First-principles data

Q: What does MACE-MPA-0 (machine-learned potential) give for rhombohedral AlInO3 (space group R3c) (fixed GaAlO3 cell) (remark: without LO-TO splitting)?
A: The highest optical phonon frequency at Γ is 806 cm⁻¹.

Q: What does Tersoff (force field) give for tetragonal SiGe5 (space group I-4m2) (P = 3 GPa) (remark: without LO-TO splitting)?
A: The highest optical phonon frequency at Γ is 452 cm⁻¹.

Q: What does DFT (r2SCAN) give for cubic BaTiO3 (space group Pm-3m) (remark: without LO-TO splitting)?
A: The highest optical phonon frequency at Γ is 482 cm⁻¹.
In the lab, BaTiO3 (tetragonal perovskite, P4mm) shows a highest zone-centre phonon of 520 cm⁻¹ (powder, 300 K, Raman spectroscopy).

Task: estimate the DFT-PBE result for rhombohedral Ca2SiCO6 (space group R32) (remark: without LO-TO splitting).
Answer: highest optical phonon frequency at Γ 1346 cm⁻¹

Task: estimate the DFT-PBE result for zinc-blende iron mononitride (space group F-43m) ((001) biaxial strain, ε = +2.4%) (remark: without LO-TO splitting).
Answer: highest optical phonon frequency at Γ 609 cm⁻¹

Q: What does PET-OMAD-S (machine-learned potential) give for Al3PAs2 (space group P3m1) (remark: without LO-TO splitting)?
A: The highest optical phonon frequency at Γ is 445 cm⁻¹.

Q: What does DFT (r2SCAN) give for trigonal Al3NP2 (space group P3m1) (remark: without LO-TO splitting)?
A: The highest optical phonon frequency at Γ is 691 cm⁻¹.

Task: estimate the PET-OMAD-S+D3(BJ) (machine-learned potential) result for w-aluminum nitride (remark: without LO-TO splitting).
Answer: highest optical phonon frequency at Γ 727 cm⁻¹
As measured, AlN (F-43m) has a highest zone-centre phonon of 646 cm⁻¹ (film, infrared spectroscopic ellipsometry).

Task: estimate the DFT-PBEsol result for Sr2PbZrO6 (space group Fm-3m) (at 2.5 GPa) (remark: without LO-TO splitting).
Answer: highest optical phonon frequency at Γ 819 cm⁻¹

Q: What does MS2 give for HfZrO4 (space group P-4m2) (at 12 GPa) (remark: without LO-TO splitting)?
A: The highest optical phonon frequency at Γ is 705 cm⁻¹.

Q: What does DFT-PBE give for rhombohedral KO3Br (space group R3m) ((0001) biaxial strain, ε = -2%) (remark: without LO-TO splitting)?
A: The highest optical phonon frequency at Γ is 761 cm⁻¹.

Q: What does revPBE give for KCu3VS4 (space group P-43m) (remark: without LO-TO splitting)?
A: The highest optical phonon frequency at Γ is 447 cm⁻¹.

Task: estimate the DFT-PBE result for NaNbS2 (space group P63/mmc) (-2.4% biaxial strain in the (10-10) plane) (remark: without LO-TO splitting).
Answer: highest optical phonon frequency at Γ 417 cm⁻¹

Q: What does DFT-PBEsol give for Li2Cu2SeTe (space group P4mm) (remark: without LO-TO splitting)?
A: The highest optical phonon frequency at Γ is 315 cm⁻¹.

Q: What does MACE-MPA-0 (machine-learned potential) give for cubic FePd3 (space group Pm-3m) (fixed Ni3Fe cell) (remark: without LO-TO splitting)?
A: The highest optical phonon frequency at Γ is 377 cm⁻¹.

Q: What does MACE-MPA-0 (machine-learned potential) give for Hf3Zr3N4O6 (space group Cm) (remark: without LO-TO splitting)?
A: The highest optical phonon frequency at Γ is 678 cm⁻¹.

Q: What does PBE+D3(BJ) give for trigonal ordered CdS0.5Se0.5 (space group P3m1) ((0001) biaxial strain, ε = +2.25%) (remark: without LO-TO splitting)?
A: The highest optical phonon frequency at Γ is 255 cm⁻¹.

Q: What does PET-MAD-S 1.6 (machine-learned potential) give for Cu2InGaO4 (space group P2/m) (remark: without LO-TO splitting)?
A: The highest optical phonon frequency at Γ is 687 cm⁻¹.

Q: What does PET-OMat-S (machine-learned potential) give for trigonal ordered In0.5Ga0.5As (space group P3m1) ((10-10) biaxial strain, ε = -2%) (remark: without LO-TO splitting)?
A: The highest optical phonon frequency at Γ is 240 cm⁻¹.

Q: What does SevenNet-l3i5 (machine-learned potential) give for CrGe2Se3 (space group Immm) (remark: without LO-TO splitting)?
A: The highest optical phonon frequency at Γ is 172 cm⁻¹.

Task: estimate the DFT-PBEsol result for trigonal ordered In0.5Al0.5N (space group P3m1) (+1.6% equibiaxial strain in (0001), other strain components zero) (remark: without LO-TO splitting).
Answer: highest optical phonon frequency at Γ 680 cm⁻¹

Q: What does optB88-vdW give for AlSe (space group C2/m) (remark: without LO-TO splitting)?
A: The highest optical phonon frequency at Γ is 455 cm⁻¹.

Q: What does PET-OMat-S (machine-learned potential) give for orthorhombic TiHfCuAs3 (space group Pmm2) (remark: without LO-TO splitting)?
A: The highest optical phonon frequency at Γ is 249 cm⁻¹.

Q: What does DFT (r2SCAN) give for cubic perovskite MoBaO3 (P = 4 GPa) (remark: without LO-TO splitting)?
A: The highest optical phonon frequency at Γ is 567 cm⁻¹.